Computed values

DFT-PBEsol run on AuAgIn (R3m) finished: ΔH_f = -0.01 eV/atom
PET-OMAD-S (machine-learned potential) run on wurtzite aluminum antimonide, -1.5% biaxial strain parallel to (0001) finished: mean atomic volume = 28.5 A^3/atom [experiment: unstrained AlSb (F-43m): volume 28.86 Å³/atom (diffraction)]
DFT-PBEsol run on monoclinic Ta2NbC3 (C2/m) finished: mean atomic volume = 11.0 A^3/atom
MACE-MPA-0 (machine-learned potential) run on rhombohedral CrMoN2 (R-3m) (remark: not the ground state; doubtful: it relaxed to a cell whose proportions differ from the given one's by over 8%) finished: bulk modulus B = 220 GPa